Computed values

YNiIr₂Si₂ (Imma, #74) was studied in r2SCAN, where its mean atomic volume equals 15.1 A^3/atom.
Within r²SCAN+rVV10, SbSe₂ (Cmc2₁, #36) is found to have a computed Kane energy at the minimum direct band gap of 1.05 eV and a computed absorption onset relative to the band gap of 0.07 eV.
Within r2SCAN, Mn2GaPaO6 (R3) is found to have a modulus of rigidity of 42 GPa and a Young's modulus of 114 GPa.
PtSi₃P₂ (P1, #1) was studied in HSE06 with spin-orbit coupling, where its difference between the direct and fundamental band gaps (HSE06+SOC) equals 0.64 eV and its HSE06 band gap reduction due to spin-orbit coupling equals 0.02 eV.
Within r²SCAN, harmonic, Cu₃Sn (P6₃/mmc, #194) is found to have a highest frequency in the r²SCAN phonon dispersion of 221 cm^-1, a lowest cell-doubling phonon frequency (r2SCAN, negative if imaginary) of 44 cm^-1, a first phonon band gap edge ratio from r2SCAN (upper/lower, 1 when there is no gap) of 1, a r2SCAN rms vibrational amplitude of Sn per Cartesian direction at 0 K of 0.0369 angstrom, an average vibrational frequency of Sn (r2SCAN) of 126 cm^-1 and a ⟨F⟩_Sn (r²SCAN) of 126 N/m.
Within G0W0@r²SCAN, Ta3S4 (P63/m) is found to have a G0W0/r2SCAN relative band narrowing at EF of -3 %, an occupied bandwidth from G₀W₀ on top of r²SCAN of 8.52 eV and a G_0W_0(r²SCAN) QP spectral weight Z at the Fermi energy of 0.682.
dipotassium ditungstate (K₂W₂O₇) (P2₁/c, #14) was studied in r2SCAN, where its E_f equals -2.40 eV per atom.
Within r2SCAN, Hf₂ZrC₂ (C2/m, #12) is found to have an electrical resistivity of a square nanowire 8 nm wide at 300 K (r2SCAN) of 34.0 μΩ-cm.
Within HSE06 with spin-orbit coupling, Nb₂Ge (Pnma, #62) is found to have a k-space distance between the Weyl points nearest EF (HSE06) of 0.00 Å⁻¹ and a log10 of the conduction electron concentration in cm⁻³ at 300 K (HSE06) of 21.11.
Within r²SCAN+rVV10, SrCu₂O₂ (I4₁/amd, #141) is found to have a modulus of rigidity of 30 GPa and a Young's modulus of 82 GPa.
Measurements on Ca3Ti2O7 (Cmc21) find a band gap of 3.94 eV (single crystal, 300 K, optical absorption). Ca₃Ti₂O₇ (Cmc2₁, #36) was studied in HSE06, where its computed Eg^dir equals 4.12 eV.
Y₃GaO₆ (Cmc2₁, #36) was studied in r²SCAN+rVV10, for one domain at 0 K, where its unsigned longitudinal piezoelectric modulus d in the c direction equals 0.8 pC/N.